Simulation summary

| Crystal | Symmetry | Case | Functional | Remark | Calculated band gap [eV] | lab value |
|---|---|---|---|---|---|---|
| In₄BP₅ | I4̄m2, #119 | - | SCAN+rVV10 | - | 0.5 | - |
| Pt5Zn3 | Cmmm | +2% uniaxial strain along [001] | PBEsol | - | 0.0 | - |
| Sr2Pd3ZnGe4 | P-4m2 | +0.5% uniaxial strain along [001] | PBEsol | - | 0.0 | - |
| Ti₂YLiO₆ | R3, #146 | - | HSE06 | - | 4.8 | - |
| 2H-WS₂ | - | [112̄0], [11̄00] shear strain component = +2.4% | HSE06+D3 | - | 1.7 | unstrained WS2 (2H, P63/mmc): band gap 1.35 eV |
| SnIn₃Au₁₂ | P4/mmm, #123 | - | HSEsol | - | 0.0 | - |
| KSbTe₂ | R3m, #160 | - | HSE06 | - | 1.0 | - |
| Pt₃SnS₈ | C2/m, #12 | - | r²SCAN+rVV10 | - | 0.9 | - |
| Hf₂N₂Se | P6₃/mmc, #194 | - | BEEF-vdW | - | 0.7 | - |
| I | I4/mmm | - | rev-vdW-DF2 | - | 0.0 | I (Cmce): band gap 1.35 eV (electrical and photoconductivity measurements) |
| B-Ta₂O₅ | - | - | GW (G₀W₀@HSE06) | - | 5.0 | Ta2O5 (phase not stated): band gap 4.0 eV (approximate) |
| BeSiN2 | P3m1 | - | HSE06@PBE | - | 4.3 | - |
| Fe3CuPtNi7 | Pmmm | - | HSE06 | - | 0.0 | - |
| Mg7Se5Te2 | R3m | +2% uniaxial strain along [11-20] | HSE06 | - | 2.4 | - |
| Pb4STe3 | P4/mmm | -1% uniaxial strain along [001] | HSE06 | - | 0.6 | - |
| ZrMnO₃ | R3c, #161 | (0001)-plane biaxial strain: +1.5%, cell clamped out of plane | HSE06 | - | 4.6 | - |
| Al₆In₂P₅As₃ | P3m1, #156 | - | HLE17 | - | 1.5 | - |
| AlTi₄C₂Te | P6̄m2, #187 | in the Ti₄AlC₂Se lattice | r²SCAN | - | 0.0 | - |
| Pt₃Fe₄Mn | Pmm2, #25 | - | PBEsol | not the ground state; doubtful | 0.0 | - |
| Ga3InAlN5 | R3m | - | LDA | - | 0.9 | - |
| MoFeIr2 | Pmmm | on the lattice of CrFeIr2 | rSCAN | - | 0.0 | - |
| Sn₂Rh₃Ba | P6/mmm, #191 | - | HSE06 | - | 0.0 | - |
| Zn3PrBi2 | P-3m1 | - | HSE06 | - | 0.0 | - |
| CNb₂ | P3̄m1, #164 | in the CV₂ lattice | PBEsol | - | 0.0 | unstrained NbC0.5 (alloy, orthorhombic): band gap 0 eV (a metal, no gap) |